## YVO$_{4}$ [I4$_{1}$/amd, no. 141]
PET-OMAD-S (machine-learned potential) results
shear modulus (VRH average): 49.56 GPa
Hill-averaged Young's modulus: 132.3 GPa
stiffness matrix element C11: 238.7 GPa
stiffness matrix element C12: 49.77 GPa
stiffness matrix element C13: 83.84 GPa
stiffness matrix element C33: 306.4 GPa
lab value: Young's modulus 133 GPa, C11 244.5 GPa (zircon, 300 K, ultrasonic), C12 48.9 GPa, C13 81.2 GPa, C33 313.7 GPa (zircon, 300 K, ultrasonic)

## Cs$_{4}$I$_{3}$Cl [Im-3m, no. 229]
LDA results
conduction-band effective mass: 0.47 m_0

## VW [Pm-3m, no. 221]
LDA results
mean atomic volume: 13.8 A^3/atom

## NbMoN$_{2}$ [Pmm2, no. 25]
PBEsol results
Poisson's ratio (Hill): 0.256
polycrystalline P-wave velocity: 8.515 km s⁻¹
aggregate shear-wave velocity V$_{S}$: 4.874 km s⁻¹
Debye temperature from elastic constants: 742.0 K

## wurtzite CdS
PBEsol results
unit-cell edge length a: 4.118 Å
unit-cell edge length c: 6.703 Å
crystal density: 4.874 g/cm³
mean distance to the closest neighbouring atom: 2.518 Å
shortest interatomic distance involving Cd: 2.518 Å
lab value: a = 4.137 Å (wurtzite, 300 K), density 4.82 g/cm³ (greenockite, hexagonal)

## BeTe [F-43m, no. 216], at 2 GPa
PBEsol+SOC results
theoretical lowest direct band-gap energy E$_{dir}$: 3.192 eV
lab value: BeTe (F-43m) at ambient pressure: smallest direct gap 4.1 eV (298 K)

## NaAsCO [R3m, no. 160]
HSE06 results
theoretical lowest direct band-gap energy E$_{dir}$: 3.868 eV

## W$_{2}$CSi [P-6m2, no. 187]
PBEsol results
near-Fermi-level density of states (DOS, window half-width ≈ 0.2 eV): 0.324 states/eV per atom
average Fermi velocity: 4.887 10⁵ m/s
shear modulus (VRH average): 178.2 GPa
Hill-averaged Young's modulus: 446.4 GPa
stiffness matrix element C11: 463.2 GPa
stiffness matrix element C12: 189.3 GPa